{"compound": "tetragonal Ir3NiSi2", "space_group": "P-4m2", "method": "r2SCAN meta-GGA", "compression modulus [GPa]": 249}
{"compound": "triclinic W11SnLu7SbO48", "space_group": "P1", "method": "r2SCAN meta-GGA", "compression modulus [GPa]": 31}
{"compound": "NaSrSbSe3", "space_group": "P1", "method": "r2SCAN+rVV10", "compression modulus [GPa]": 28}
{"compound": "rhombohedral GaNi15W2Sb2", "space_group": "R-3m", "method": "r2SCAN meta-GGA", "compression modulus [GPa]": 215}
{"compound": "BaLaLuRuSiO3", "space_group": "P4/nmm", "method": "r2SCAN meta-GGA", "compression modulus [GPa]": 120}
{"compound": "Be5Ge2Si3N10", "space_group": "I-4", "method": "r2SCAN meta-GGA", "compression modulus [GPa]": 226}
{"compound": "monoclinic ZnPt3Si5", "space_group": "C2/c", "method": "r2SCAN meta-GGA", "compression modulus [GPa]": 164}
{"compound": "BaAg2Se2", "space_group": "I4/mmm", "method": "r2SCAN+rVV10", "compression modulus [GPa]": 57}
{"compound": "AcSBr", "space_group": "P21/c", "method": "r2SCAN+rVV10", "compression modulus [GPa]": 34}
{"compound": "ZrTiO4", "space_group": "P2/c", "observed": "ZrTiO4 (columbite-type (alpha-PbO2), disordered cations, Pbcn): bulk modulus 144 GPa (ceramic, 300 K, high-pressure x-ray diffraction)", "method": "r2SCAN meta-GGA", "compression modulus [GPa]": 203}
{"compound": "Ca3MgHfSi3O12", "space_group": "Ia-3", "method": "r2SCAN meta-GGA", "compression modulus [GPa]": 143}
{"compound": "cubic V26Zr", "space_group": "Im-3m", "method": "r2SCAN meta-GGA", "compression modulus [GPa]": 144}
{"compound": "Ti2BeN", "space_group": "Cmcm", "method": "DFT (PBEsol)", "compression modulus [GPa]": 173}
{"compound": "trigonal ordered HfTe0.25Se1.75", "space_group": "P3m1", "method": "r2SCAN+rVV10", "compression modulus [GPa]": 33}
{"compound": "hexagonal HfMg", "space_group": "P-6m2", "method": "r2SCAN+rVV10", "compression modulus [GPa]": 69}
{"compound": "cubic ordered SrSe0.75S0.25", "space_group": "Pm-3m", "method": "r2SCAN+rVV10", "compression modulus [GPa]": 48}
{"compound": "hexagonal PbBaSi3O9", "space_group": "P-6c2", "method": "r2SCAN meta-GGA", "compression modulus [GPa]": 107}
{"compound": "monoclinic In2Se3", "space_group": "P21/c", "observed": "In2Se3 (beta' (monoclinic, layered), C2/m): bulk modulus 41.7 GPa (powder, synchrotron XRD in diamond anvil cell)", "method": "r2SCAN+rVV10", "compression modulus [GPa]": 25}
{"compound": "tetragonal Mo5SiAs2", "space_group": "I4/mcm", "method": "r2SCAN meta-GGA", "compression modulus [GPa]": 233}
{"compound": "Ni3Be2", "space_group": "R-3m", "method": "DFT (PBEsol)", "compression modulus [GPa]": 205}
{"compound": "orthorhombic CuLaSrS3", "space_group": "Pnma", "method": "r2SCAN meta-GGA", "compression modulus [GPa]": 67}
{"compound": "tetragonal Ga2La4O", "space_group": "I4/mmm", "method": "r2SCAN+rVV10", "compression modulus [GPa]": 61}
{"compound": "trigonal Cs4VMo3S8O32", "space_group": "P-3", "method": "r2SCAN+U", "compression modulus [GPa]": 28}
{"compound": "trigonal WTi2C3", "space_group": "P-3m1", "method": "r2SCAN meta-GGA", "compression modulus [GPa]": 303}
{"compound": "rhombohedral W7In8Se15S7", "space_group": "R3", "method": "r2SCAN meta-GGA", "compression modulus [GPa]": 25}
{"compound": "Y2NiOs3Si4", "space_group": "P-4m2", "method": "r2SCAN meta-GGA", "compression modulus [GPa]": 169}
{"compound": "Zn2SbN3", "space_group": "Cc", "method": "r2SCAN+rVV10", "compression modulus [GPa]": 153}
{"compound": "rhombohedral Tc4ZrGe2", "space_group": "R-3m", "method": "r2SCAN meta-GGA", "compression modulus [GPa]": 180}
{"compound": "monoclinic GaAsO4", "space_group": "P21/c", "method": "r2SCAN+rVV10", "compression modulus [GPa]": 229}
{"compound": "rhombohedral Ag5Sr3", "space_group": "R-3m", "method": "r2SCAN+rVV10", "compression modulus [GPa]": 36}
{"compound": "rhombohedral VNbC2", "space_group": "R-3m", "method": "r2SCAN meta-GGA", "compression modulus [GPa]": 283}
{"compound": "Mg4InV3P16O48", "space_group": "P-1", "method": "r2SCAN+U", "compression modulus [GPa]": 64}